We ran PBEsol on hexagonal ZnS ((0001) in-plane biaxial strain of -0.8%) and found that its volume per atom is 19.0 Å³/atom. Experiment gives unstrained ZnS (P63mc) a volume of 19.81 Å³/atom (diffraction).
We ran PBEsol on Pt2Ga3 (P-3m1) and found that its volume per atom is 16.3 Å³/atom. In experiments on it, the volume is 15.95 Å³/atom (diffraction).
When hcp Hf (P6$_3$/mmc) is calculated with PBE, the volume per atom is 22.5 Å³/atom. As measured, it has a volume of 22.38 Å³/atom (diffraction).
We ran AM05 on alpha-WC and found that its volume per atom is 10.3 Å³/atom. As measured, WC (P-6m2) has a volume of 10.32 Å³/atom (diffraction).
We ran r²SCAN+SOC on ZrTe (P-6m2) (-2.4% uniaxial strain along [0001]) and found that its volume per atom is 24.1 Å³/atom. Experiment gives unstrained ZrTe (P-6m2) a volume of 23.63 Å³/atom (diffraction).
We ran WC on fluorite CdF$_2$ (pressure: 3 GPa) and found that its volume per atom is 12.8 Å³/atom. Experiment gives CdF2 (Fm-3m) at ambient pressure a volume of 13.03 Å³/atom (diffraction).
When rock-salt YS is calculated with PBE, the volume per atom is 21.1 Å³/atom. In the lab, it shows a volume of 20.65 Å³/atom (diffraction).
When Al$_3$Cu (Pm$\bar{3}$m) is calculated with PBEsol, the volume per atom is 14.8 Å³/atom.
We ran PET-OMat-S (machine-learned potential) on WMoC (R3m) and found that its volume per atom is 12.5 Å³/atom.
We ran PET-OMAD-S (machine-learned potential) on rhombohedral YOF and found that its volume per atom is 12.9 Å³/atom. In experiments on YOF (R-3m), the volume is 13.10 Å³/atom (diffraction).
When zinc-blende BeSe (F-43m) is calculated with PET-OMAD-S (machine-learned potential), the volume per atom is 16.9 Å³/atom.
When GaAlO$_3$ (R3m) ((0001) in-plane biaxial strain of +1%) is calculated with PBE+D3(BJ), the volume per atom is 10.3 Å³/atom.